Calculations on SrNb2Cu2 (#139) with DFT (PBEsol) yield a formation energy of 0.34 eV atom⁻¹.
With DFT (PBEsol), we obtain for RbLuSe2 (#166) a compression modulus of 41 GPa.
Calculations on Al6Si5 (#167) (-0.8% (0001) biaxial strain) with WC yield a calculated minimum direct band gap of 0.851 eV.
Calculations on orthorhombic Sb2Se3 (-1% (010) biaxial strain) with HSE06+D3 yield a longest Se bond length in the first coordination shell of 2.779 Å and a (010) out-of-plane strain of 0.416 %.
With HISS, we obtain for Ta8Pd (#139) a N(E) within ~0.2 eV of EF of 0.569 states/eV per atom.
Calculations on SrAl2S4 (I422) (+1.6% biaxial strain in the (110) plane, other dimensions held) with r2SCAN+D3(BJ) yield a lowest optical phonon frequency at Γ (imaginary shown as negative) of 63.43 cm⁻¹, an average high-frequency dielectric constant of 4.222 and a static refractive index n(0) averaged over directions of 2.055.
With DD-r2SCANH, we obtain for ordered Hf0.5Zr0.5O2 (#119) (+1.5% (001) biaxial strain, out-of-plane dimension fixed) a calculated Eg of 6.51 eV.
With PET-OMat-S (machine-learned potential), we obtain for Zr2Si (#140) (+1.6% (001) biaxial strain) (remark: without LO-TO splitting) a highest optical phonon frequency at Γ of 316 cm⁻¹.
With DFT (LDA), we obtain for K2Rb2SeSO6 (P3m1) (remark: doubtful: it includes the strain energy of another functional's geometry) a formation energy of -1.88 eV atom⁻¹.
With DFT (r2SCAN), we obtain for CaF2 (Pnma) (remark: without LO-TO splitting) a highest optical phonon frequency at Γ of 426 cm⁻¹. In experiments on CaF2 (fluorite, Fm-3m), the highest zone-centre phonon is 320 cm⁻¹ (Raman spectroscopy).
With DFT (LDA), we obtain for In3Ga2Al2As7 (#119) a cell volume per atom of 24.5 Å3/atom.
Calculations on Sc2TiNbGe2 (#115) with PET-OMat-S (machine-learned potential) yield a C44 of 55.98 GPa and a Poisson's ratio (Voigt–Reuss–Hill average) of 0.299.
With LDA+U, we obtain for VPb2Cl6 (C2/m) a net magnetic moment μ of 0.33 μB per atom.
Calculations on Na2Al2SSe3 (C2) with TASK yield a mh* (harmonic average over directions) of 1.538 m_0.
With hybrid DFT (HSE06), we obtain for ZnGa2Se4 (#111) a formation energy of -0.77 eV atom⁻¹.
Calculations on TiV2Cu (#216) with DFT (PBEsol) yield a C44 of 66.09 GPa, an isotropically averaged Drude plasma energy of 4.122 eV, a ρ × λ (directional average) of 8.510 10⁻¹⁶ Ω m², a Poisson's ratio (Voigt–Reuss–Hill average) of 0.358, a vL (polycrystal) of 6.014 km/s and a speed of sound (shear waves, polycrystal) of 2.827 km/s.